Computed values

[LDA+SOC] monoclinic HfPtS2Se2 (space group P2/m): volume = 21 Å³/atom
[CHGNet 0.3.0 (machine-learned potential)] zinc-blende ZnTe: volume = 30 Å³/atom; vs measured: volume 28.22 Å³/atom (diffraction)
[PET-MAD-S 1.6+D3(BJ) (machine-learned potential)] cubic HfO2 (space group Pa-3): volume = 11 Å³/atom; vs measured: HfO2 (P21/c): volume 11.53 Å³/atom (diffraction)
[PBE+D3(BJ)] trigonal MoSeTe (space group P-3m1): volume = 22 Å³/atom
[r²SCAN] beta′-AgZn (space group Pm-3m): volume = 16 Å³/atom; vs measured: volume 15.72 Å³/atom (diffraction)
[r2SCAN+D3(BJ)] tetragonal Hg3S2Te (space group I-4m2): volume = 29 Å³/atom
[PBE] orthorhombic ZrTaSi2 (space group Pmm2): volume = 17 Å³/atom
[MACE-MPA-0 (machine-learned potential)] rhombohedral Ga5As4Sb (space group R3m), -1% biaxial strain in the (10-10) plane: volume = 25 Å³/atom